First-principles data

tetragonal C4CoCsO4 (I-4, No. 82); HSE06 hybrid DFT; calculated widest gap near the Fermi level 5.158 eV; calculated gap between filled and empty levels 5.158 eV
orthorhombic CdS3SeZn3 (Pmm2, No. 25), Te substituting for Se (Te(Se)), substitution level 1/4; HSE06 hybrid DFT; calculated widest gap near the Fermi level 2.281 eV; calculated gap between filled and empty levels 2.281 eV
trigonal I6NbV (P-31m, No. 162); HSE06+D3(BJ); calculated widest gap near the Fermi level 0.860 eV; calculated gap between filled and empty levels 0.860 eV; largest spin moment on one atom 2.660 μB
cubic Hf3N4 (I-43d), Mn substituting for Hf, 1 in 12; optB88-vdW (remark: doubtful: the moment doesn't fit the electron count, so bands are partly filled on this k-mesh); calculated widest gap near the Fermi level 0.214 eV; calculated gap between filled and empty levels 0.000 eV; vs experiment: undoped Hf3N4 (I-43d): band gap 2.05 eV (soft X-ray absorption and emission spectroscopy)
monoclinic O4Y2Zn (C2/m, No. 12), Hf substituting for Y (Hf(Y)) (site 2 of 2), substitution level 1/8; WC; calculated widest gap near the Fermi level 1.778 eV; calculated gap between filled and empty levels 0.000 eV
LiSr2AgO4 (P4/mmm), neutral O vacancy, 32-atom cell; r2SCAN meta-GGA; calculated widest gap near the Fermi level 0.439 eV; calculated gap between filled and empty levels 0.439 eV
rhombohedral Ba2BiO6Ta (R-3, No. 148), Co substituting for Bi (Co(Bi)), substitution level 1/4; HSE06 hybrid DFT (remark: doubtful: the moment doesn't fit the electron count, so bands are partly filled on this k-mesh); calculated widest gap near the Fermi level 3.021 eV; calculated gap between filled and empty levels 0.000 eV; net spin moment of the cell 3.25 μB; largest spin moment on one atom 2.757 μB; vs experiment: Ba2BiO6Ta (R-3): band gap 3.2 eV (film, 40 nm, optical absorption)
tetragonal Cl5NbRb2Se (I4mm, No. 107), neutral vacancy on the Nb sublattice (V(Nb)), cell size N_atoms = 36; DD-RSH-CAM; calculated widest gap near the Fermi level 3.281 eV; calculated gap between filled and empty levels 3.281 eV; net spin moment of the cell 1 μB; largest spin moment on one atom 0.414 μB